{"compound": "xenotime YPO4", "system": "temperature: 300", "method": "r2SCAN", "c-axis lattice thermal conductivity at 300 K from the Boltzmann transport equation with r2SCAN [W/(m·K)]": 22.46, "experiment": "thermal conductivity = 12.02 W/(m K) (polycrystal, 98% dense, 293 K, from thermal diffusivity and specific heat)"}
{"compound": "delafossite AuAlO2", "space_group": "R-3m, #166", "system": "temperature: 300", "method": "r2SCAN", "c-axis lattice thermal conductivity at 300 K from the Boltzmann transport equation with r2SCAN [W/(m·K)]": 35.19}
{"compound": "wurtzite GaN", "space_group": "P63mc", "system": "temperature: 300, grain: 20", "method": "r2SCAN", "c-axis lattice thermal conductivity at 300 K from the Boltzmann transport equation with r2SCAN [W/(m·K)]": 232.34, "experiment": "thermal conductivity = 225 W/(m K) (wurtzite, along c, low defect density, natural isotopes)"}
{"compound": "ScAlO3", "space_group": "R3m, #160", "system": "temperature: 300", "method": "r2SCAN", "c-axis lattice thermal conductivity at 300 K from the Boltzmann transport equation with r2SCAN [W/(m·K)]": 18.57}